Calculated properties

monoclinic iron phosphorus trisulfide (space group C2/m) was studied in LDA, where its net magnetic moment μ equals 0.78 Bohr magnetons per atom.

Within SevenNet-l3i5 (machine-learned potential), rhombohedral RhIrNiAl (space group R3m) is found to have a lowest q = 0 optical phonon frequency ν$_{opt}$ (minus sign if imaginary) of 53.64 cm-1.

Within PBEsol, monoclinic ordered Hf$_{0.5}$Zr$_{0.5}$O$_2$ (space group P2/c) is found to have a mean bond length between the Zr site and its 6 nearest neighbours of 2.091 Å.

Within GFN1-xTB (tight binding), orthorhombic ordered Ge$_{0.375}$Si$_{0.625}$ (space group Amm2) (-2.4% uniaxial strain along [010], other dimensions held) (remark: doubtful: the gap is so narrow that the bands may be crossed or inverted) is found to have a calculated bandgap of 0.07 eV.

monoclinic KInP$_2$S$_7$ (space group C2) (-1.5% biaxial strain in the (010) plane) was studied in r2SCAN (remark: doubtful), where its average electron effective mass equals 1.74 m_e.

Within AM05, β-magnesium arsenide (space group P-3m1) is found to have an atomic volume of 21.1 Å³/atom. In experiments on Mg3As2 (Pn-3m), the volume is 22.70 Å³/atom (diffraction).

Within LDA, rhombohedral PdNi (space group R-3m) is found to have a unit-cell parameter a of 2.630 Å, a c-axis length of 12.39 Å, a volumetric mass density of 11.09 g/cc and a nearest-neighbor distance averaged over all atoms of 2.563 Å.

Within PBE, trigonal Ga$_2$Al$_3$BN$_6$ (space group P3m1) is found to have an atomic volume of 10.3 Å³/atom.

Within r2SCAN, rhombohedral LuGaAl$_2$O$_6$ (space group R3) is found to have an atomic volume of 9.9 Å³/atom.

tetragonal LuIn$_2$Ga (space group P4/mmm) (-0.8% uniaxial strain along [100]) was studied in PBEsol (remark: doubtful), where its strain energy equals 0.314 meV/atom.

VWSSe3 (space group P3m1) was studied in LDA, where its net magnetic moment μ equals 0.00 Bohr magnetons per atom.

A sheet of TiTe2 was studied in PBE (remark: doubtful: it includes the strain energy of another functional's geometry), where its ΔH$_f$ equals -0.66 eV per atom.

Within PBEsol, trigonal Al$_2$PBi (space group P3m1) (+2.4% biaxial strain in the (11-20) plane, other dimensions held) is found to have a nearest-neighbor distance averaged over all atoms of 2.517 Å, a shortest bond length from P to its first coordination sphere of 2.401 Å and a longest P–neighbour distance in the first coordination sphere of 2.549 Å.

Within BKS (force field), high quartz (silica) (+1.5% uniaxial strain along [1-100]) is found to have an atomic volume of 13.9 Å³/atom. Experiment gives unstrained SiO2 (P6222) a volume of 13.23 Å³/atom (diffraction).

Within r2SCAN, trigonal PbSi$_7$C$_8$ (space group P3m1) (-3% uniaxial strain along [0001]) is found to have a calculated direct band gap of 1.588 eV.

A sheet of AsSbSe2Te was studied in PW91 (remark: doubtful), where its ionization energy equals 5.50 eV.

Within PBE, Pt3Zn3AlSn (space group Amm2) is found to have a density of states N(E) averaged over approximately E$_F$ ± 0.2 eV of 0.305 states/eV per atom.

Within r2SCAN, anatase-type zirconia (space group I4$_1$/amd) is found to have a ΔH$_f$ of -3.76 eV per atom. In experiments on ZrO2 (monoclinic, P21/c), the formation enthalpy is -258.5 kcal/mol (298 K).

orthorhombic titanium orthosilicate (space group Cmmm) (+2% biaxial strain in the (001) plane, other dimensions held) was studied in PBE, where its strain energy equals 9.977 meV/atom and its average in-plane stress (σ$_{xx}$ + σ$_{yy}$)/2 (tensile > 0) equals 8.525 GPa.

hexagonal lithium nitride (space group P6/mmm) (+2% biaxial strain in the (0001) plane) was studied in PBE, where its unit-cell parameter a equals 3.707 Å, its c-axis length equals 3.857 Å, its volumetric mass density equals 1.260 g/cc, its nearest-neighbor distance averaged over all atoms equals 2.034 Å, its shortest bond length from Li to its first coordination sphere equals 1.929 Å and its longest Li–neighbour distance in the first coordination sphere equals 2.140 Å. Measurements on unstrained Li3N (Li3N type, hP4, P6/mmm) find a = 3.665, c = 3.89 Å. Measurements on unstrained Li3N (P6/mmm) find a density of 1.28 g/cm³.

orthorhombic MnFePtNi (space group Cmmm) (at 3 GPa) was studied in LDA, where its longest Mn–neighbour distance in the first coordination sphere equals 2.102 Å and its change in cell volume equals -1.184 %.

Within GW (G0W0@PBE), A-type yttrium oxide (space group P-3m1) (at 5 GPa) is found to have a calculated direct band gap of 6.046 eV. Experimentally, Y2O3 (Ia-3) at ambient pressure has an optical gap of 5.61 eV (polycrystal, Tauc analysis of the UV absorption edge).

trigonal ordered Zr$_{0.5}$Ti$_{0.5}$SSe (space group P-3m1) was studied in PBE+D3(BJ), where its density of states N(E) averaged over approximately E$_F$ ± 0.2 eV equals 0.165 states/eV per atom.

trigonal Cu$_2$ZnSnO$_4$ (space group P-3m1) was studied in LDA, where its ΔH$_f$ equals -1.08 eV per atom.

Within LAK, monoclinic hafnium germanate (space group P2$_1$/c) (remark: doubtful: it includes the strain energy of another functional's geometry) is found to have a ΔH$_f$ of -2.85 eV per atom.

trigonal VGe$_2$Sb (space group P3m1) (at 6 GPa) was studied in r2SCAN+D3(BJ), where its density of states N(E) averaged over approximately E$_F$ ± 0.4 eV equals 0.594 states/eV per atom.

Within r2SCAN, orthorhombic Al$_3$BN$_4$ (space group Cmc2$_1$) is found to have an average electron effective mass of 0.56 m_e.

Fe2O3 (space group R-3c) (-3% biaxial strain in the (0001) plane, other dimensions held) was studied in PBEsol, where its net magnetic moment μ equals 0.40 Bohr magnetons per atom. When unstrained Fe2O3 (α (hematite), R-3c) is measured, the saturation moment per atom is 0.002 μB (in a saturating field, along perpendicular to [111], weak ferromagnetic moment of canted antiferromagnet).

Li8WO6 (space group R-3) was studied in PBEsol (remark: doubtful), where its density of states N(E) averaged over approximately E$_F$ ± 0.4 eV equals 0.454 states/eV per atom.

Within PBEsol, hexagonal LiBaAs (space group P-6m2) (+1.2% biaxial strain in the (0001) plane) is found to have an atomic volume of 26.8 Å³/atom.

tetragonal TiVCN (space group P4/mmm) (+3% uniaxial strain along [001]) was studied in r2SCAN, where its density of states N(E) averaged over approximately E$_F$ ± 0.2 eV equals 0.538 states/eV per atom and its mean carrier speed at the Fermi energy equals 4.840 10⁵ m/s.

Within MACE-MPA-0 (machine-learned potential), rhombohedral ordered ScAl$_{0.5}$Ga$_{0.5}$O$_3$ (space group R3) is found to have a Hill-averaged shear modulus G$_H$ of 86.38 GPa, an isotropic Young's modulus in the Voigt–Reuss–Hill (VRH) scheme of 223.9 GPa, an elastic constant C$_{11}$ of 327.1 GPa, an elastic constant C$_{12}$ of 142.4 GPa, an elastic constant C$_{13}$ of 110.5 GPa and an elastic constant C$_{33}$ of 278.1 GPa.